Compound & Symmetry & experiment & Method & Theoretical band gap [eV] \\
\hline
Y$_2$GeI$_2$ & R$\bar{3}$m, no. 166 & - & HSE06 & 0.59 \\
GeICl & P6$_3$mc, no. 186 & - & HSE06 & 3.08 \\
Na$_2$KPO$_4$ & P2$_1$/m, no. 11 & - & HSE06 & 6.23 \\
Sn$_3$InNi$_2$ & Fmm2, no. 42 & - & r2SCAN & 0.00 \\
gamma-SnF$_2$ & - & - & HSE06 & 4.22 \\
calcium ferrite-type In$_2$SrO$_4$ & - & optical gap 3.8 eV (from a Tauc plot, at an unstated temperature, by diffuse reflectance, on a powder) & an optimally tuned hybrid with spin-orbit coupling & 4.05 \\
NbNaN$_2$ & P6$_3$/mmc, no. 194 & - & HSE06 & 1.89 \\
CuHgAlTe3 & C2221 & - & HSE06 & 1.29 \\
PtKRbTe$_2$ & Imm2, no. 44 & - & DD-r²SCANH with spin-orbit coupling & 1.84 \\
Ag$_4$Zr$_5$ & I4/mmm, no. 139 & - & r2SCAN & 0.00 \\
CaMg2As2 & P-3m1 & - & GW (G₀W₀@r²SCAN) & 2.47 \\
TiCrLiS$_4$ & P2/m, no. 10 & - & HSE06 & 0.96 \\
SnO & P2$_1$/c, no. 14 & SnO (P4/nmm): band gap 0.7 eV (indirect, optical absorption) & HSE06 & 1.94 \\
GaAcSiH & P3m1, no. 156 & - & r2SCAN & 0.00 \\
KCdP & Pnma & - & HSE06+D3 & 1.30 \\
Hf$_3$Se$_2$S$_7$ & P$\bar{1}$, no. 2 & - & HSE06+D3 & 1.38 \\